{"formula": "Nb2CN", "sg": "Pmm2", "xc": "SevenNet-l3i5 (machine-learned potential)", "remark": "without LO-TO splitting", "highest-frequency Γ mode without LO–TO splitting [1/cm]": 596}
{"formula": "BiLa2F2Cl", "sg": "#99", "xc": "PBE", "remark": "without LO-TO splitting", "highest-frequency Γ mode without LO–TO splitting [1/cm]": 258}
{"formula": "Bi2LaLi3", "sg": "#164", "xc": "PBE+D3(BJ)", "remark": "without LO-TO splitting", "highest-frequency Γ mode without LO–TO splitting [1/cm]": 396}
{"formula": "W4NbTaTi2", "sg": "#10", "xc": "PET-OMat-S (machine-learned potential)", "remark": "without LO-TO splitting", "highest-frequency Γ mode without LO–TO splitting [1/cm]": 256}
{"formula": "Al2AsSb", "sg": "#115", "xc": "PBE", "remark": "without LO-TO splitting", "highest-frequency Γ mode without LO–TO splitting [1/cm]": 240}
{"formula": "V2BiCuO7", "sg": "#5", "xc": "PET-OMAD-S (machine-learned potential)", "remark": "without LO-TO splitting", "highest-frequency Γ mode without LO–TO splitting [1/cm]": 821}
{"formula": "SnCd2GeO6", "sg": "#146", "xc": "PET-OMat-S (machine-learned potential)", "remark": "without LO-TO splitting", "highest-frequency Γ mode without LO–TO splitting [1/cm]": 667}
{"formula": "AuAgSe", "sg": "#194", "xc": "PBEsol", "remark": "without LO-TO splitting", "highest-frequency Γ mode without LO–TO splitting [1/cm]": 94}
{"formula": "wurtzite ZnTe", "case": "-3% uniaxial strain along [0001]", "xc": "PBEsol", "remark": "without LO-TO splitting", "highest-frequency Γ mode without LO–TO splitting [1/cm]": 194, "experiment": "unstrained ZnTe (F-43m): highest zone-centre phonon = 176.8 cm⁻¹ (inelastic neutron scattering at room temperature)"}
{"formula": "Be2MgP2", "sg": "#164", "xc": "SCAN", "remark": "without LO-TO splitting", "highest-frequency Γ mode without LO–TO splitting [1/cm]": 531}
{"formula": "InGaPSb", "sg": "P3m1", "case": "-2.4% biaxial strain in the (0001) plane", "xc": "PBE", "remark": "without LO-TO splitting", "highest-frequency Γ mode without LO–TO splitting [1/cm]": 320}
{"formula": "VTiSi2", "sg": "#166", "xc": "PBEsol", "remark": "without LO-TO splitting", "highest-frequency Γ mode without LO–TO splitting [1/cm]": 432}